Simulation summary

Formula, Space group, Theory, Remark, Result, lab value
Cs2LiTmCl6, Fm-3m, hybrid DFT (HSE06), 4f levels left out, calculated minimum direct band gap 6.63 eV; calculated band gap including spin-orbit coupling 6.53 eV, -
perovskite calcium hafnate, -, DFT (r2SCAN), -, calculated minimum direct band gap 5.04 eV, -
SiNCl, Pca21, DFT (r2SCAN), -, calculated minimum direct band gap 6.14 eV, -
GeTe2, I-42d, hybrid DFT (HSE06), -, calculated minimum direct band gap 1.83 eV, -
Al2Si4O10(O2), P-1, hybrid DFT (HSE06), -, calculated minimum direct band gap 5.73 eV, -
chalcopyrite silver aluminium sulfide, -, hybrid DFT (HSE06), -, calculated minimum direct band gap 3.16 eV; calculated band gap including spin-orbit coupling 3.13 eV; mass density 3.86 g/cm³; energy relative to competing phases -93 meV atom⁻¹, "band gap = 3.13 eV (single crystal, room-temperature gap), band gap = 3.19 eV (the energy of the direct band-edge exciton, at 300 K, by thermoreflectance spectroscopy, on a single crystal), density = 3.94 g/cm³ (chalcopyrite)"
Ba3Sc2WO9, P-3m1, DFT (r2SCAN), -, calculated minimum direct band gap 2.99 eV, -
Mg4CdSe5, P3m1, r²SCAN+rVV10, -, calculated minimum direct band gap 2.16 eV, -